Simulation summary

| Formula | Symmetry | Case | Functional | Remark | Result | observed |
|---|---|---|---|---|---|---|
| zincblende BP | - | - | r²SCAN | - | calculated direct gap E_g,dir 3.646 eV | BP (F-43m): smallest direct gap = 4.25 eV (film, photo- and electroreflectance) |
| tetragonal lutetium scandium gallium nitride (Lu2Sc3Ga2N7) | I4mm | - | r²SCAN | - | calculated band gap 0.32 eV | - |
| monoclinic Ti-Mo compound Ti4Mo3 | C2/m | +3% biaxial strain in the (100) plane, other dimensions held | EAM (force field) | - | strain energy 30.86 meV atom⁻¹; average in-plane stress (tensile positive) 9.252 GPa | - |
| cubic Laves phase TaCo2 | - | - | EAM (force field) | - | G_VRH 70.51 GPa; Hill Young's modulus E_H 188.4 GPa; C11 266.3 GPa; C12 154.1 GPa; C44 82.17 GPa; ν_VRH 0.336 | - |
| monoclinic lanthanum molybdenum oxide (La2Mo4O15) | P21/c | +1% biaxial strain in the (001) plane | PBEsol | - | V/N 14.7 Å³ per atom | - |
| hexagonal Sc3CuSiSe7 | P63 | - | PET-MAD-S 1.6+D3(BJ) (machine-learned potential) | - | V/N 20.7 Å³ per atom | - |
| orthorhombic ordered KLi2Sb0.5As0.5 | Pmm2 | +1.5% biaxial strain in the (001) plane | r²SCAN | - | V/N 25.8 Å³ per atom | - |
| monoclinic ordered HfS0.5Se1.5 | Pm | - | r²SCAN+rVV10 | - | harmonic average of the effective mass of holes over crystal directions 0.290 m_0 | - |
| CoCuSn6 | R-3 | - | LDA | - | density of electronic states g(E) within roughly 0.2 eV on either side of the Fermi level 0.556 states/eV per atom | - |
| rhombohedral Co-Ag compound CoAg | R-3m | +0.8% biaxial strain in the (0001) plane | r²SCAN-L | - | net magnetization 0.87 μB per atom | - |
| SiSSe | P21/c | -2% uniaxial strain along [001] | r²SCAN+D3(BJ) | doubtful | average electron effective mass 0.59 m_0 | - |
| rhombohedral barium calcium bismuth bromide (BaCaBiBr) | R-3m | - | TASK | - | average electron effective mass 0.85 m_0 | - |
| WCo7 | Fm-3m | - | PBEsol | - | calculated band gap 0.00 eV | - |
| tetragonal Sc-Cd compound Sc2Cd | I4/mmm | - | vdW-DF3-opt2 | doubtful: it includes the strain energy of another functional's geometry | E_f -0.19 eV/atom | - |
| tetragonal Ni-Cu compound NiCu4 | P42/m | - | PBEsol | - | V/N 11.1 Å³ per atom | - |
| tetragonal zirconium niobium palladium antimonide (ZrNbPd12Sb2) | I4/mmm | +0.8% uniaxial strain along [100] | PBEsol | - | density of electronic states g(E) within roughly 0.4 eV on either side of the Fermi level 0.492 states/eV per atom; strain energy 0.397 meV atom⁻¹; σ (uniaxial, tension positive) 1.062 GPa | - |
| tetragonal ordered Pd4Se0.5S0.5 | P-4 | - | LAK | - | density of electronic states g(E) within roughly 0.2 eV on either side of the Fermi level 0.477 states/eV per atom | - |
| hexagonal hafnium zirconium nitride (HfZr5N6) | P-62m | on the lattice of HfZr5O6 | PBEsol | - | density of electronic states g(E) within roughly 0.4 eV on either side of the Fermi level 0.504 states/eV per atom; G_VRH 86.77 GPa; Hill Young's modulus E_H 231.9 GPa; C11 312.4 GPa; C12 222.8 GPa; C13 148.2 GPa | - |
| tetragonal potassium aluminum fluoride (K3AlF6) | I4/m | on the lattice of Rb3AlF6 | GW (G0W0 from HSE06) | - | calculated direct gap E_g,dir 10.60 eV | - |
| trigonal sodium barium lanthanum bromide (NaBaLaBr6) | P3 | -0.5% biaxial strain in the (0001) plane | PET-MAD-S 1.6 (machine-learned potential) | - | V/N 30.5 Å³ per atom | - |
| cubic nickel silicide (Ni3Si) | Fm-3m | - | SCAN+rVV10 | - | V/N 10.3 Å³ per atom | - |
| rhombohedral COS | R3m | +1% biaxial strain in the (10-10) plane | HSE06+BSE | - | lowest direct exciton binding energy 4.235 eV; lowest bright exciton energy 4.874 eV | - |
| hexagonal Mg-Ga compound Mg2Ga | P-62c | at 2 GPa | PBEsol | doubtful | a-axis lattice constant 7.591 Å; unit-cell edge length c 6.829 Å; shortest Ga nearest-neighbour distance 2.705 Å | Mg2Ga (hexagonal, P-62c) at ambient pressure: a = 7.861, c = 6.958 Å |
| MgSiCo2 | Fm-3m | - | MS1 | - | E_f -0.27 eV/atom | - |